At the DFT-PBEsol level, K₂ZnTe₂ (Ibam) shows a mean atomic volume of 34.6 Å^3/atom.
According to DFT-r2SCAN, vanadium diphosphide (VP₂) (C2/m) (uniaxially strained by -0.8% along [001]) has a cell length a of 8.406 Å, a length of lattice vector b of 3.116 Å, a lattice parameter c of 7.100 Å, a D_calc of 4.611 g/cc, an average nearest-neighbor distance of 2.368 Å and a shortest V–neighbor distance in the first coordination shell of 2.415 Å. As measured, VP2 (C2/m) has a = 8.463, b = 3.105, c = 7.169 Å (Rietveld refinement of powder XRD, on the paper's own axes). As measured, unstrained VP2 (C2/m) has a density of 4.557 g/cm³ (X-ray).
According to DFT-PBEsol, SnPbTi₂O₆ (I4mm) has a mh* (harmonic average over directions) of 0.567 m_e, a Hill-averaged shear modulus GH of 40.16 GPa, a Young's modulus E in the Hill approximation of 101.6 GPa, a highest phonon frequency at q = 0 for the cell used in the calculation of 825.5 1/cm, an energy relative to the composition-weighted average of PbTiO₃ and SnTiO₃ in their P4mm forms of -1.422 meV per atom and a Poisson's ratio (Voigt–Reuss–Hill average) of 0.265.
According to DFT-PBEsol, Sc₃Au₂Zn₃ (P6̄2m) has a frequency of the lowest Γ-point optical mode (negative values denote imaginary frequencies) of 35.82 1/cm.
According to DFT-PBEsol, LiAgSc₂Se₃Te (P1) has a Hill-averaged shear modulus GH of 6.84 GPa, a Young's modulus E in the Hill approximation of 19.36 GPa, a Poisson's ratio (Voigt–Reuss–Hill average) of 0.416, an aggregate compressional wave velocity VP of 3.328 km s⁻¹ and a vt (polycrystal) of 1.262 km s⁻¹.
At the PET-OMat-S+D3(BJ) (machine-learned potential) level, ordered Sn₀.₅Ge₀.₅S₀.₅Se₁.₅ (P3m1) shows an elastic tensor component C44 of 9.04 GPa and a Poisson's ratio (Voigt–Reuss–Hill average) of 0.301.
At the DFT-PBEsol level, Sc₂MgO₄ (R3m) shows a frequency of the lowest Γ-point optical mode (negative values denote imaginary frequencies) of 109.7 1/cm.
At the PET-OMat-S (machine-learned potential) level, ordered Sn₀.₅Si₁.₅C₃ (Cm) (at a pressure of 10 GPa) shows a mean atomic volume of 10.0 Å^3/atom.
At the r2SCAN+SOC level, GeSi₈C (R3m) ((101̄0) in-plane biaxial strain of +1.5%) shows a DOS within ~0.2 eV of EF of 0.040 states/eV per atom, an E_strain of 5.630 meV per atom and an average of the two in-plane principal stresses (tension taken as positive) of 3.238 GPa.
According to rVV10, GeIBr (C2/m) (remark: without LO-TO splitting) has an ω_max(Γ) of 174 1/cm.
According to SevenNet-l3i5 (machine-learned potential), MnSiAl (P4₂/mmc) has a mean atomic volume of 14.9 Å^3/atom.
At the PET-OMat-S (machine-learned potential) level, LaTa2Ru3 (P4/mmm) shows a mean atomic volume of 18.2 Å^3/atom.
At the WC level, ZrAuGa (F4̄3m) shows a mh* (harmonic average over directions) of 0.258 m_e.
At the HSE06+BSE level, BeCN2 (I-4m2) (+2% uniaxial strain along [001]) shows a binding energy of the lowest zero-momentum exciton of 1.171 eV and a 589 nm refractive index with excitonic contributions included of 2.032.
At the DFT-r2SCAN level, ScPdPtSn (F-43m) shows a mean atomic volume of 17.6 Å^3/atom.
At the GW (G₀W₀@PBEsol) level, IrSn₂ (Fm3̄m) shows a calculated electronic band gap of 0.00 eV. When IrSn2 (Fm-3m) is measured, the band gap is 0 eV (a metal, no gap).